Calculated properties

Formula; Symmetry; System; Functional; Remark; Result; lab value
B2 Ba2 Co1 O6; R-3m, No. 166; -; DFT (LDA); doubtful: the average over energy may be far from the value at the Fermi level itself, and can even change the other way; DOS within ~0.4 eV of E_F 0.350 states/eV per atom; -
Mg-In-Zn-Sn compound MgIn2ZnSn2; Ibam, No. 72; -; DFT-HSE06; -; DOS within ~0.4 eV of E_F 0.323 states/eV per atom; -
Al4ZrNbO10; Amm2; -; DFT-r2SCAN; -; DOS within ~0.4 eV of E_F 0.255 states/eV per atom; -
Ti6Co5Cu; Immm; -; DFT-PBEsol; -; "DOS within ~0.4 eV of E_F 1.116 states/eV per atom; near-E_F spin polarization 12.10 %; largest atomic spin magnetic moment 0.778 μB"; -
MoSi3C4; Pmm2; Pmm2 order; DFT-r2SCAN; -; DOS within ~0.4 eV of E_F 0.275 states/eV per atom; -
Sr-Ni-Pd-In compound Sr4Ni3PdIn4; Pm, No. 6; +1% biaxial strain in the (010) plane; DFT-PBEsol; -; "DOS within ~0.4 eV of E_F 0.613 states/eV per atom; mean in-plane stress σ_∥ (positive = tensile) 0.697 GPa"; -
tungsten molybdenum silicide (W3MoSi8); Cmmm, No. 65; +1.2% biaxial strain in the (010) plane; DFT-r2SCAN; -; "DOS within ~0.4 eV of E_F 0.105 states/eV per atom; E_strained − E_unstrained 6.121 meV per atom; mean in-plane stress σ_∥ (positive = tensile) 6.037 GPa"; -
V2SnO6; P-31m; spins ferromagnetic; PBEsol+SOC; -; "DOS within ~0.4 eV of E_F 0.488 states/eV per atom; largest atomic spin magnetic moment 0.868 μB; max. abs. orbital moment on a single atom 0.020 μB"; -
Ru-Cu-Pt-Ni compound Ru3CuPtNi7; Pmmm, No. 47; on the lattice of Fe3CuPtNi7; DFT-PBEsol; -; DOS within ~0.4 eV of E_F 1.594 states/eV per atom; -
Ba2 Mn1 O6 Te1; P4/mmm, No. 123; P4/mmm order with 67% unlike pairs; HISS; -; "DOS within ~0.4 eV of E_F 0.044 states/eV per atom; near-E_F spin polarization 6.40 %; largest atomic spin magnetic moment 4.252 μB"; Ba2 Mn1 O6 Te1 (Fm-3m): ordered moment = 4.34 μB (for Mn, 2.1 K, neutron powder diffraction)
vanadium ruthenium gallium silicide (V4Ru8Ga3Si); Pmmm, No. 47; -; AM05; -; DOS within ~0.4 eV of E_F 0.559 states/eV per atom; -
yttrium indium oxide (Y9In3O2); P-3m1, No. 164; +3.6% shear strain between [11-20] and [1-100]; DFT-PBEsol; -; "DOS within ~0.4 eV of E_F 0.771 states/eV per atom; E_strained − E_unstrained 4.134 meV per atom; stress in shear 1.583 GPa"; -
iron silicide (FeSi5); I4/mcm, No. 140; -3% biaxial strain in the (001) plane; AM05; -; DOS within ~0.4 eV of E_F 0.489 states/eV per atom; -
Sn7S5Se2; C2/m; on the lattice of Cd7S5Se2; DFT-PBEsol; -; DOS within ~0.4 eV of E_F 0.138 states/eV per atom; -
cobalt ruthenium nickel silicide (Co3RuNi4Si4); P-1, No. 2; -; DFT-HSE06; doubtful: the cells may be in different spin or electronic states, so their differences needn't come from the stated change; DOS within ~0.4 eV of E_F 0.497 states/eV per atom; -
As3 Ga7 N2 Sb2; R3m, No. 160; -; DFT-r2SCAN; -; DOS within ~0.4 eV of E_F 0.122 states/eV per atom; -
Sc-Ru-Co-Rh compound Sc8Ru6CoRh; Cmmm, No. 65; -; MS1; -; DOS within ~0.4 eV of E_F 0.644 states/eV per atom; -
AsO2; Pmna; -; rev-vdW-DF2; -; DOS within ~0.4 eV of E_F 0.042 states/eV per atom; -
CoNiAgSb4; C2/m; -0.5% biaxial strain in the (010) plane; DFT-PBEsol; -; "DOS within ~0.4 eV of E_F 0.531 states/eV per atom; E_strained − E_unstrained 0.290 meV per atom; mean in-plane stress σ_∥ (positive = tensile) -0.505 GPa"; -
Mo2Re2S3Te5; P3m1; at 1.5 GPa; DFT-HSE06; -; "DOS within ~0.4 eV of E_F 0.231 states/eV per atom; near-E_F spin polarization 43.32 %; largest atomic spin magnetic moment 0.779 μB"; -
V-Pt compound VPt2; I41/amd, No. 141; on the lattice of MnPt2; OFR2; -; DOS within ~0.4 eV of E_F 0.961 states/eV per atom; -
CuNiSnSe4; Imma; -; DFT (LDA); -; DOS within ~0.4 eV of E_F 0.425 states/eV per atom; -
TaNb2WC4; R-3m; R-3m order with 20% unlike pairs; DFT-r2SCAN; -; "DOS within ~0.4 eV of E_F 0.363 states/eV per atom; total energy with respect to the R3m configuration with 20% unlike-atom pairs 2.434 meV per atom"; -
zirconium tungsten titanium telluride (Zr2WTiTe8); C2/m, No. 12; -4.5% biaxial strain in the (100) plane; DFT-HSE06; -; DOS within ~0.4 eV of E_F 0.397 states/eV per atom; -